Calculated properties

When RbAuS2 (space group #63) is calculated with PBEsol, the calculated Eg is 0.97 eV. When ZrTi2Pt2NiGe3 (space group #1) (P1 order with 50% unlike pairs) is calculated with PBEsol, the relative energy vs. Cm ordering is -2.181 meV atom⁻¹. When W2Co3Al3 (space group #99) is calculated with MACE-MPA-0 (machine-learned potential) (remark: without LO-TO splitting), the highest optical phonon frequency at Γ is 338 cm^-1. When In3GaBSb5 (space group #160) (-3% uniaxial strain along [0001]) is calculated with PET-MAD-S 1.6 (machine-learned potential), the strain-induced change in total energy is 7.257 meV atom⁻¹ and the stress along the uniaxial loading direction (positive for tension) is -2.552 GPa. When Zr3NbIn2C2 (space group P3m1) is calculated with PBEsol, the stiffness matrix element C33 is 234.6 GPa, the stiffness matrix element C44 is 90.41 GPa, the Hill-averaged Poisson ratio is 0.238, the speed of sound (longitudinal, polycrystalline) is 5.764 km s⁻¹, the polycrystalline shear wave velocity is 3.380 km s⁻¹ and the Debye characteristic temperature from elastic data is 431.8 K. We ran DD-PBE0 on C26H18Se2 (space group #2) (at 1 GPa) and found that its calculated Eg is 3.36 eV. We ran SevenNet-0 (machine-learned potential) on Li3AgAl4O8 (space group #166) and found that its formation enthalpy is -2.40 eV per atom. We ran PBEsol on Nb3Ir (space group Pm-3n) (-1% uniaxial strain along [111]) and found that its volume per atom is 16.6 Å³/atom. Measurements on unstrained Nb3Ir (Pm-3n) find a volume of 16.92 Å³/atom (diffraction). When F (fluorine) (space group #64) is calculated with GW (G0W0 from HSE06), the calculated Eg is 10.90 eV. We ran r2SCAN on Ge4S2SeTe (space group R3m) (R3m order with 30% unlike pairs) and found that its formation enthalpy is -0.12 eV per atom. When EuSe2 (europium diselenide) (space group #129) is calculated with MACE-MPA-0 (machine-learned potential), the volume per atom is 25.4 Å³/atom. We ran PET-MAD-S 1.6 (machine-learned potential) on Ga2AlB2P5 (space group #160) and found that its modulus of rigidity (Hill average) is 71.10 GPa, its VRH Young's modulus is 174.2 GPa, its stiffness matrix element C11 is 199.1 GPa, its stiffness matrix element C12 is 54.14 GPa, its stiffness matrix element C13 is 48.55 GPa and its stiffness matrix element C33 is 253.9 GPa. We ran PET-OMat-S (machine-learned potential) on PtTiGeSi (space group P4mm) and found that its formation enthalpy is -0.46 eV per atom. When ScCo2Ga4 (space group #166) (on the lattice of ScIr2Ga4) is calculated with r²SCAN+rVV10, the density of states within about 0.2 eV of the Fermi energy is 0.595 states/eV per atom. We ran LDA on Pb3Sn3S2Te4 (space group #99) and found that its volume per atom is 29.6 Å³/atom. We ran r2SCAN on Cr4AgHgSe8 (space group F-43m) (spins parallel) and found that its calculated Eg is 0.00 eV.